[DFT-r2SCAN] rhombohedral Ti2N (space group No. 166): volume per atom = 12.5 A^3/atom [observed: Ti2N (I41/amd): volume 12.58 Å³/atom (diffraction)]
[DFT-r2SCAN] Ir6Zn3Zr2Al (space group Immm): volume per atom = 14.9 A^3/atom
[SOGGA] monoclinic TaMoGe2Si2 (space group No. 12): volume per atom = 14.5 A^3/atom
[DFT-PBEsol] orthorhombic Cs3KH4 (space group No. 65): volume per atom = 28.5 A^3/atom
[DFT-HSE06] monoclinic In3AlSb2As2 (space group No. 5), pressure: 0.5 GPa: volume per atom = 29.8 A^3/atom
[DFT-r2SCAN] HgZn2SeTe2 (space group Imm2): volume per atom = 28.7 A^3/atom
[DFT-PBEsol] hexagonal Mg2Ga (space group No. 194): volume per atom = 20.3 A^3/atom [observed: Mg2Ga (P-62c): volume 20.15 Å³/atom (diffraction)]
[MACE-MPA-0 (machine-learned potential)] RbNaLiH3 (space group Imm2): volume per atom = 15.8 A^3/atom
[DFT-r2SCAN] monoclinic SrGaH5 (space group No. 4): volume per atom = 12.1 A^3/atom
[DFT-PBEsol] antiperovskite Sr3PbO, biaxial ε∥ = +1%, (110) plane: volume per atom = 27.2 A^3/atom [observed: unstrained Sr3PbO (Pm-3m): volume 27.32 Å³/atom (diffraction)]
[HSE12s] CaMgScAg3 (space group I4/mmm): volume per atom = 21.9 A^3/atom
[DFT-r2SCAN] trigonal Al2PSb (space group No. 156), biaxial ε∥ = +1%, (0001) plane: volume per atom = 25.1 A^3/atom
[TM] Ga4AlN5 (space group I-4m2), at 8 GPa: volume per atom = 10.8 A^3/atom
[DFT-PBEsol] Ti6WO12 (space group R-3): volume per atom = 10.2 A^3/atom
[Stillinger-Weber (force field)] rhombohedral Zn7Se5Te2 (space group No. 160): volume per atom = 24.5 A^3/atom
[DFT-HSE06] hexagonal CaZnSn (space group No. 186), pressure: 0.5 GPa: volume per atom = 23.7 A^3/atom [observed: CaZnSn (P63mc) at ambient pressure: volume 23.86 Å³/atom (diffraction)]
[DFT-r2SCAN] cubic MgCu4Al (space group No. 216): volume per atom = 13.3 A^3/atom
[MS2] tetragonal BaMgSF2 (space group No. 99): volume per atom = 18.6 A^3/atom
[MS1] delafossite LaCuO2 (space group R-3m), +3% uniaxial strain along [11-20]: volume per atom = 18.4 A^3/atom [observed: unstrained LaCuO2 (R-3m): volume 18.10 Å³/atom (diffraction)]
[DFT-r2SCAN] tetragonal In2GaP2As (space group No. 119), biaxial ε∥ = +1.5%, (001) plane: volume per atom = 25.0 A^3/atom
[r2SCAN+rVV10] CsNaK2I4 (space group P2/m): volume per atom = 44.4 A^3/atom
[PET-OMat-S (machine-learned potential)] ZrSnO4 (space group I-4m2), +1.6% biaxial strain in the (001) plane: volume per atom = 14.7 A^3/atom
[DFT-HSE06] orthorhombic CoMo3 (space group No. 71), uniaxial strain ∥ [001]: +0.5%: volume per atom = 14.7 A^3/atom
[PBEsol+D3] tetragonal Cs2MgH4 (space group No. 139), biaxial ε∥ = -1.2%, (100) plane: volume per atom = 17.9 A^3/atom [observed: unstrained Cs2MgH4 (Pnma): volume 23.59 Å³/atom (diffraction)]